Calculated properties

With HSE06+D3, we obtain for TaNbI6Br2 in C2 (uniaxial strain ∥ [010]: -1.5%) (remark: doubtful) a hole effective mass m_h* harmonically averaged over directions of 0.670 mₑ. With SCAN+rVV10, we obtain for Sc5AsS4 in Immm an atomic volume of 18 A^3/atom. With rVV10, we obtain for C3H5AuClN in P21/m (external pressure of 2 GPa) an atomic volume of 11 A^3/atom. As measured, SiF4 (I-43m) has a volume of 15.83 Å³/atom (diffraction). With PET-MAD-S 1.6+D3(BJ) (machine-learned potential), we obtain for SiF4 in C2/c an atomic volume of 14 A^3/atom. With PBEsol, we obtain for Mg3Y2LuN3O3 in C2/m (in the Mg3LuSc2N3O3 lattice) an effective mass of electrons of 0.13 mₑ. With r2SCAN, we obtain for Ru3RhNiAl5 in P4mm a Hill-averaged shear modulus G_H of 115.4 GPa, a modulus of elasticity (Hill average) of 292.1 GPa, a C11 of 335.4 GPa, a C12 of 146.2 GPa, a C13 of 137.5 GPa and a C33 of 359.8 GPa. Calculations on cubic perovskite KNiF3 with TPSS yield a magnetic moment per atom of 0.0 μB/atom. With r2SCAN, we obtain for Zr4CrN5 in R-3m a density of 7.078 g/cm^3, a nearest-neighbor distance averaged over all atoms of 2.237 Å, an a of 3.200 Å and a mean distance d_avg of the 6 nearest atoms from the Zr site of 2.278 Å. With SevenNet-0 (machine-learned potential), we obtain for Ti3MoCu3 in R3m (remark: doubtful: it relaxed to a cell whose proportions differ from the given one's by over 8%) a min. optical phonon freq. at Γ (imag. as negative) of 28.32 1/cm. With LDA, we obtain for Hf2NbS3Te3 in P3m1 (biaxial ε_∥ = -2%, (0001) plane) a DOS within ~0.2 eV of E_F of 0.507 states/eV per atom. With MACE-MPA-0 (machine-learned potential), we obtain for Fe2TeSeS2 in Pm an atomic volume of 16 A^3/atom. Calculations on MoGeO2 in P3m1 (in the MoSnO2 lattice) with r²SCAN+rVV10 yield a nearest-neighbor distance averaged over all atoms of 2.032 Å and a first-shell ⟨d⟩ at the Ge site of 1.980 Å.